Simulation summary

When ordered Mg0.75Hg0.25Se (Pm) is calculated with PET-OMat-S+D3(BJ) (machine-learned potential), the volume is 26.7 Å³/atom.

As measured, KO3Cl (P21/m) has a highest zone-centre phonon of 982 cm⁻¹ (Raman). When KO3Cl phase II is calculated with PBEsol (remark: without LO-TO splitting), the highest zone-center phonon is 898 cm-1.

We ran PW91 on SiPb (F-43m) and found that its calculated band gap is 0.00 eV.

When Ga2In3AlN6 (Pmm2) (4 GPa) is calculated with PBEsol, the lattice constant a is 3.083 Å, the lattice constant b is 4.436 Å, the lattice constant c is 9.370 Å, the density is 7.709 g/cm³, the mean distance to the nearest neighbour is 2.132 Å and the mean distance from the Ga site to its 6 nearest neighbours is 2.170 Å.

We ran LDA on CuPt-type In0.5Ga0.5As and found that its volume is 24.9 Å³/atom.

We ran PW91 on Ca2CuO3 (Immm) (+3.6% shear strain between [001] and [100]) and found that its density of states within about 0.2 eV of the Fermi level is 0.120 states/eV per atom.

We ran r2SCAN on TiVO4 (Pnc2) and found that its magnetic moment is 0.17 μB/atom.

We ran LDA on NbReS4 (P-6m2) and found that its density of states within about 0.2 eV of the Fermi level is 0.753 states/eV per atom.

When ordered NiSn0.75Si0.25 (Pm) (biaxially strained by +3% in the (010) plane) is calculated with r2SCAN, the density of states within about 0.2 eV of the Fermi level is 0.326 states/eV per atom, the energy relative to the unstrained cell is 6.328 meV/atom and the mean in-plane stress, positive in tension is 2.079 GPa.

When Na5InGe2 (P2_1/m) (uniaxial strain ε = -0.8% along [100]) is calculated with PBEsol, the volume is 27.4 Å³/atom.

We ran r2SCAN on SrY2FeO5 (P4/mbm) and found that its magnetic moment is 0.44 μB/atom.

Experiment gives LaScO3 (Pnma) a band gap of 6.0 eV (onset of optical conductivity). We ran HSEsol on cubic perovskite lanthanum scandium oxide (Pm-3m) and found that its calculated band gap is 4.13 eV.